At the r²SCAN level, B2NSb in #35 (remark: doubtful: it includes the strain energy of another functional's geometry) shows a formation energy of 0.61 eV/atom. At the r²SCAN level, Co4InGe3 in R3 (remark: doubtful: it includes the strain energy of another functional's geometry) shows a formation energy of 0.04 eV/atom. According to GGA-PBE, PdCr2C2 in Immm has a formation energy of 0.29 eV/atom. According to GGA-PBE, La6Ni6P17 in #217 has a formation energy of -0.95 eV/atom. According to DFT-LDA, Pb2TiNbSe6 in #164 has a formation energy of -0.60 eV/atom. According to r²SCAN, Li2NiCuO4 in #119 (remark: doubtful: it includes the strain energy of another functional's geometry) has a formation energy of -1.40 eV/atom. At the GGA-PBE level, ZrTiO4 in #115 shows a formation energy of -3.12 eV/atom. As measured, ZrTiO4 (Pbcn) has a formation enthalpy of -2024.1 kJ/mol (298 K). According to GGA-PBEsol, Pb2ZrHfO6 in #99 has a formation energy of -2.58 eV/atom. At the GGA-PBE level, Au2GeP2 in #63 shows a formation energy of -0.03 eV/atom. At the GGA-PBEsol level, Hf3Co3Ge2Si in #174 shows a formation energy of -0.75 eV/atom. According to GGA-PBEsol, ZrSiO4 in P2 (remark: doubtful) has a formation energy of -3.05 eV/atom. In the lab, ZrSiO4 (zircon, I41/amd) shows a formation enthalpy of -2034.2 kJ/mol, or -3.5138 eV/atom (298.15 K). According to AM05, In3Ag5S4 in #8 (remark: doubtful: it includes the strain energy of another functional's geometry) has a formation energy of 0.01 eV/atom. According to GGA-PBE, HfZrGe2 in #59 has a formation energy of -0.54 eV/atom. At the r²SCAN level, Sn7SSe3Te3 in #8 shows a formation energy of -0.33 eV/atom. According to PW91, ZnHgSeTe in #156 (remark: doubtful: it includes the strain energy of another functional's geometry) has a formation energy of -0.31 eV/atom. According to GGA-PBEsol, Pd2GeSi in Pmm2 (remark: doubtful: it includes the strain energy of another functional's geometry) has a formation energy of -0.36 eV/atom. At the DFT-LDA level, Ga4S3Te3 in #12 (remark: doubtful: it includes the strain energy of another functional's geometry) shows a formation energy of -0.33 eV/atom. At the r2SCAN+D3(BJ) level, Sn5S3Se7 in #156 shows a formation energy of -0.47 eV/atom. According to LAK, Ru4AsP in #99 has a formation energy of -0.18 eV/atom. At the PBE+U level, Gd3Pt2Ga9 in Immm shows a formation energy of -0.67 eV/atom. According to PBE+D3, Li2AuP in #63 has a formation energy of -0.58 eV/atom. According to GGA-PBEsol, Li4SrSe2Cl2 in P4/mmm has a formation energy of -1.54 eV/atom. At the PW91 level, ZrNbBSi in R3m (remark: doubtful: it includes the strain energy of another functional's geometry) shows a formation energy of -0.50 eV/atom. According to GGA-PBEsol, WMoS4 in #187 (remark: doubtful: it includes the strain energy of another functional's geometry) has a formation energy of -0.95 eV/atom. At the GGA-PBEsol level, Lu6ZnInC2 in P4/mmm shows a formation energy of -0.47 eV/atom. At the revPBE level, Mg3B5C in Amm2 (remark: doubtful: it includes the strain energy of another functional's geometry) shows a formation energy of -0.11 eV/atom. At the DFT-LDA level, Al4Se3S in #156 shows a formation energy of -0.74 eV/atom. At the GGA-PBEsol level, GeSiO4 in #216 (remark: doubtful: it includes the strain energy of another functional's geometry) shows a formation energy of -2.10 eV/atom. According to PBE+D3(BJ), InSbSeTe2 in #8 has a formation energy of -0.23 eV/atom. At the r2SCAN+SOC level, a 2D sheet of YTe2I2 (remark: doubtful: it includes the strain energy of another functional's geometry) shows a formation energy of -1.17 eV/atom. According to PW91, rutile CrO2 (remark: doubtful: it includes the strain energy of another functional's geometry) has a formation energy of -2.04 eV/atom. As measured, it has a formation enthalpy of -582 kJ/mol, or -2.01 eV/atom (298 K). At the DFT-LDA level, PtGe in #194 shows a formation energy of -0.46 eV/atom. When PtGe (Pnma) is measured, the formation enthalpy is -90.79 kJ/mol (direct synthesis calorimetry).